rVV10 predicts that Nb3Ir in Pm-3n has a longitudinal wave velocity v_l of 5.62 km/s, a transverse speed of sound of 3.02 km/s and a T_D of 382 K. Measurements on Nb3Ir (Pm-3n) find a Debye temperature of 409 K (A15).

DFT (LDA) predicts that diamond cubic Si in Fd-3m has a longitudinal wave velocity v_l of 8.73 km/s, a transverse speed of sound of 5.16 km/s and a T_D of 628 K. Experimentally, it has a longitudinal speed of sound of 8433 m/s (diamond structure), a transverse speed of sound of 5.33 km/s and a Debye temperature of 645 K (diamond, 300 K).

rVV10 gives hcp Y in P63/mmc a longitudinal wave velocity v_l of 4.20 km/s, a transverse speed of sound of 2.46 km/s and a T_D of 254 K. When it is measured, the longitudinal speed of sound is 4280 m/s (α), the transverse speed of sound is 2420 m/s, or 2.42 km/s (α) and the Debye temperature is 268 K (0 K, calorimetric).

BLYP predicts that Ba2NiWO6 in Fm-3m has a longitudinal wave velocity v_l of 5.12 km/s, a transverse speed of sound of 2.78 km/s and a T_D of 380 K.

BLYP predicts that Eu in Im-3m has a longitudinal wave velocity v_l of 2.04 km/s, a transverse speed of sound of 1.18 km/s and a T_D of 103 K. When Eu (phase not stated) is measured, the Debye temperature is 118 K (from elastic constants, at 0 K).

SCAN predicts that orpiment (As2S3) in P21/c has a longitudinal wave velocity v_l of 2.94 km/s, a transverse speed of sound of 1.69 km/s and a T_D of 164 K. When As2S3 (amorphous) is measured, the longitudinal speed of sound is 2.6 km/s (298 K), the transverse speed of sound is 1.49 km/s (290 K) and the Debye temperature is 171 K (from elastic constants, sound velocities).

DFT-PBEsol predicts that rhombohedral Bi2Te3 in R-3m has a longitudinal wave velocity v_l of 2.81 km/s, a transverse speed of sound of 1.65 km/s and a T_D of 162 K. When it is measured, the longitudinal speed of sound is 2600 m/s, or 2.6 km/s (bulk reference value), the transverse speed of sound is 1.55 km/s (polycrystal, 300 K, resonant ultrasound) and the Debye temperature is 165 K (from elastic constants, ultrasound).

r2SCAN+D4 gives alpha-Co2SiO4 a longitudinal wave velocity v_l of 7.02 km/s, a transverse speed of sound of 3.59 km/s and a T_D of 547 K. When it is measured, the longitudinal speed of sound is 7.004 km/s (olivine, single crystal, 298 K, Hill average of single-crystal constants, resonance), the transverse speed of sound is 3.63 km/s (olivine, 298 K, Hill average from measured single-crystal elastic constants, resonance) and the Debye temperature is 548 K (single crystal, from elastic constants, mean sound speed from measured single-crystal elastic constants).

BEEF-vdW predicts that Ti2AlN in P63/mmc has a longitudinal wave velocity v_l of 8.57 km/s, a transverse speed of sound of 5.27 km/s and a T_D of 731 K. When it is measured, the longitudinal speed of sound is 8.553 km/s (polycrystal, resonant ultrasound spectroscopy), the transverse speed of sound is 5.328 km/s (polycrystal, resonant ultrasound spectroscopy) and the Debye temperature is 692 K (211 MAX phase, calorimetric).

vdW-DF3-opt2 predicts that C16 Zr2Ni has a longitudinal wave velocity v_l of 4.59 km/s, a transverse speed of sound of 1.72 km/s and a T_D of 218 K. In experiments on it, the longitudinal speed of sound is 4.3 km/s (tetragonal CuAl2-type, 300 K, ultrasonic sound velocity), the transverse speed of sound is 1.801 km/s (tetragonal CuAl2-type, 300 K, ultrasonic sound velocity) and the Debye temperature is 221 K (calorimetric, ac calorimetry).

r2SCAN+rVV10 gives L10 FePt in P4/mmm a longitudinal wave velocity v_l of 4.82 km/s, a transverse speed of sound of 2.49 km/s and a T_D of 342 K. In the lab, FePt (L1_0, P4/mmm) shows a Debye temperature of 340 K (correlated Debye model).

DFT-PBEsol gives tetragonal TlSe in I4/mcm a longitudinal wave velocity v_l of 2.32 km/s, a transverse speed of sound of 1.26 km/s and a T_D of 137 K. Experimentally, it has a Debye temperature of 180 K (tetragonal).